Computed values

DFT-LDA gives As2Ga2AlSb5 (space group R3m) a calculated band gap of 0.00 eV. sX-LDA predicts that GaAl2Sb3 (space group I-4m2) (pressure: 1.5 GPa) has a volume of 27.3 Å³ per atom. RS-DDH predicts that Rb2TiCl4Br2 (space group I4/mmm) has a calculated band gap of 4.13 eV. PET-OMAD-S (machine-learned potential) predicts that La2Al2TeSe3 (space group Pm) (lattice fixed to that of La2Ga2TeSe3) (remark: without LO-TO splitting) has a top optical phonon of 304 cm⁻¹. DFT-LDA gives BeZnS2 (space group Pmc2_1) (remark: doubtful: it includes the strain energy of another functional's geometry) an energy relative to the I-42d structure of 13.01 meV/atom. PET-OMAD-S (machine-learned potential) gives Li2ZrSe3 (space group C2/m) a volume of 19.9 Å³ per atom. AM05 predicts that Hf2In2N (space group R-3m) has a density of states within about 0.2 eV of the Fermi level of 0.377 states/eV per atom. rev-vdW-DF2+SOC predicts that BaSrIrNiO6 (space group F-43m) has a net moment of 0.44 μB per atom. PET-OMat-S (machine-learned potential) predicts that RuSbAs (space group Pmn2_1) has a lowest optical phonon at the zone centre (negative if imaginary) of 94.70 cm⁻¹. AM05 gives ZnTa2O6 (space group Imm2) a calculated smallest direct gap of 2.891 eV. As measured, ZnTa2O6 (Pbcn) has a band gap of 4.36 eV. HSE gives Lu2InSn3O6 (space group C2/m) a calculated band gap of 0.00 eV. DFT-LDA predicts that BiSbOSe2 (space group Cmc2_1) (remark: doubtful: it relaxed to a cell whose proportions differ from the given one's by over 8%) has a volume of 22.6 Å³ per atom. MACE-MPA-0+D3(BJ) (machine-learned potential) gives In2Ga5As7 (space group R3m) a lowest optical phonon at the zone centre (negative if imaginary) of 26.99 cm⁻¹. r²SCAN gives NaLiS (space group P4_2/mmc) a calculated smallest direct gap of 3.787 eV. DFT-LDA predicts that SnGe4C (space group I-4m2) (remark: doubtful: the cell is unstable against strain in DFT) has a shear modulus (Hill average) of 41.51 GPa, a Young's modulus (Hill average) of 107.1 GPa, an elastic constant C11 of 120.1 GPa, an elastic constant C12 of 77.22 GPa, an elastic constant C13 of 57.01 GPa and an elastic constant C33 of 141.9 GPa. PET-MAD-S 1.6 (machine-learned potential) predicts that Ge4Sn2S4TeSe (space group Cm) (remark: doubtful: it relaxed to a cell whose proportions differ from the given one's by over 8%) has a lowest optical phonon at the zone centre (negative if imaginary) of 45.48 cm⁻¹. r²SCAN gives Hf2Si (space group I4/mcm) (-1.2% (001) biaxial strain) a volume of 18.2 Å³ per atom. DD-r2SCANH predicts that Ba2TaNO3 (space group Cmcm) has a calculated smallest direct gap of 2.540 eV. PET-MAD-S 1.6+D3(BJ) (machine-learned potential) gives Lu3Se2SF3 (space group R32) a shear modulus (Hill average) of 51.74 GPa, a Young's modulus (Hill average) of 133.6 GPa, an elastic constant C11 of 203.9 GPa, an elastic constant C12 of 118.5 GPa, an elastic constant C13 of 40.30 GPa and an elastic constant C33 of 174.3 GPa. optB86b-vdW gives In2Se (space group P-3m1) (-1.5% (11-20) biaxial strain) a calculated band gap of 0.00 eV. HISS gives GeZr2S3Se3 (space group P3m1) (+1.5% (10-10) biaxial strain) a calculated band gap of 0.74 eV. GGA-PBEsol gives TlCu2InCl6 (space group R-3) (at 4 GPa) a volume of 22.9 Å³ per atom. GGA-PBEsol predicts that CsLiCu2Br4 (space group I222) (-1% axial strain in the [100] direction) has a volume of 30.8 Å³ per atom. optB88-vdW predicts that CaInSnH (space group P3m1) has a lowest optical phonon at the zone centre (negative if imaginary) of 89.04 cm⁻¹. r²SCAN predicts that GaAlBiSb (space group Cc) (strained +1.5% in shear between [001] and [010]) has an energy relative to the unstrained cell of 0.685 meV/atom and a shear stress of 0.478 GPa. DFT-LDA gives Au2Ag3 (space group R-3m) a density of states within about 0.2 eV of the Fermi level of 0.261 states/eV per atom. r²SCAN predicts that Mg2SeTe (space group I-42d) (+1.2% biaxial strain in the (001) plane) has an energy relative to the unstrained cell of 1.088 meV/atom and a mean in-plane stress, positive in tension of 0.480 GPa. r²SCAN predicts that Al2NP (space group Pmc2_1) (-4.5% axial strain in the [010] direction) has a volume of 14.4 Å³ per atom. r2SCAN50 gives InTe (space group Immm) a volume of 29.3 Å³ per atom. In experiments on InTe (Fm-3m), the volume is 29.22 Å³/atom (diffraction). PET-OMat-S (machine-learned potential) gives SrPd2Ga3 (space group P6/mmm) a shear modulus (Hill average) of 37.53 GPa, a Young's modulus (Hill average) of 97.48 GPa, an elastic constant C11 of 118.1 GPa, an elastic constant C12 of 48.42 GPa, an elastic constant C13 of 60.05 GPa and an elastic constant C33 of 167.5 GPa. rVV10 gives Y2H2ClI3 (space group P3m1) an energy of formation of -1.59 eV per atom. HSE predicts that Hf2RhAu3 (space group P4mm) (+0.5% uniaxial strain along [110]) has a calculated band gap of 0.00 eV.